Computed values

RbTlHg2Sb2 (rubidium thallium mercury antimonide) (space group P-3m1, trigonal), lattice parameters set to CsTlHg2Sb2 values | vdW-DF2 | elastic modulus C44 6.41 GPa | Hill-averaged Poisson ratio 0.275 | longitudinal wave speed c_L in a polycrystal 2.044 km s⁻¹ | transverse wave speed c_T in a polycrystalline solid 1.138 km s⁻¹ | Θ_D (elastic) 108.9 K
NaCuMnSe2 (sodium copper manganese selenide) (space group Cm, monoclinic), -1.6% isotropic strain within the (001) plane | DFT (r2SCAN) (remark: doubtful) | directional harmonic mean hole mass ⟨1/m_h*⟩⁻¹ 0.435 m_0
LiLa2RuO6 (lithium lanthanum ruthenium oxide) (space group P2_1/c, monoclinic), +2.4% biaxial strain parallel to (001), zero out-of-plane strain | DFT (PBEsol) | largest single-site spin moment (m_max) 1.882 μ_B | optical transition energy (median) 5.779 eV | strain energy per atom 8.890 meV/atom | mean in-plane stress σ_∥ (positive = tensile) 5.124 GPa [lab value: unstrained LiLa2RuO6 (P21/c): ordered moment 2.2 μB (for Ru, give or take 0.2, by neutron diffraction)]
K2Mg2SbBi (space group P4mm, tetragonal) | hybrid DFT (HSE06) | length of lattice vector a 4.854 angstrom | lattice parameter c 8.367 angstrom | ρ 3.853 g/cm³ | mean distance to the closest neighbouring atom 3.180 angstrom
FeAuSb4 (iron gold antimonide) (space group P2/m, monoclinic), -3% isotropic strain within the (001) plane | DFT (PBEsol) | atomic volume 21 Å³ per atom
Hf3VO8 (hafnium vanadium oxide) (space group R-3m, rhombohedral) | DFT (PBEsol) | E_f -3.2 eV/atom
Pd5SnP (palladium tin phosphide) (space group P4/mmm, tetragonal) | vdW-DF3-opt2 | atomic volume 16 Å³ per atom
Ga4InP3Sb2 (space group Imm2, orthorhombic), lattice parameters set to InGa4As3Sb2 values | hybrid DFT (HSE06) | calculated minimum vertical band gap 0.458 eV
CS2 (space group Cmce, orthorhombic), at 2 GPa | PET-OMAD-S+D3(BJ) (machine-learned potential) (remark: doubtful: it relaxed to a cell whose proportions differ from the given one's by over 8%; without LO-TO splitting) | top zone-centre optical mode 1553 cm^-1 [lab value: CS2 (Cmce) at ambient pressure: highest zone-centre phonon 1530 cm⁻¹ (ATR infrared)]
TaPtSe4 (tantalum platinum selenide) (space group P2/m, monoclinic) | MS-B86bl (remark: doubtful: the cell's symmetry or starting geometry may have kept it from a lower structure) | density of electronic states g(E) within roughly 0.4 eV on either side of the Fermi level 0.473 states/eV per atom
Fe4PtPdNi2 intermetallic (space group Cmmm, orthorhombic) | TASK | density of electronic states g(E) within roughly 0.2 eV on either side of the Fermi level 0.576 states/eV per atom | spin polarization around the Fermi energy -61.18 % | largest single-site spin moment (m_max) 3.176 μ_B
WMn2 intermetallic (space group Fd-3m, cubic) | DFT (r2SCAN) | E_f 0.2 eV/atom
Ru3Sn4 intermetallic (space group R-3m, rhombohedral) | hybrid DFT (HSE06) | atomic volume 18 Å³ per atom
Al4Se4TeS (space group Pmm2, orthorhombic) | M05-2X | calculated minimum vertical band gap 5.713 eV
Hf3S3Se2Te (space group P3m1, trigonal) | rev-vdW-DF2 | density of electronic states g(E) within roughly 0.2 eV on either side of the Fermi level 0.207 states/eV per atom
Mg5Hg2S4Se3 (space group R3m, rhombohedral), +4.5% isotropic strain within the (11-20) plane | hybrid DFT (HSE06) | calculated minimum vertical band gap 0.854 eV | strain energy per atom 26.55 meV/atom | mean in-plane stress σ_∥ (positive = tensile) 3.823 GPa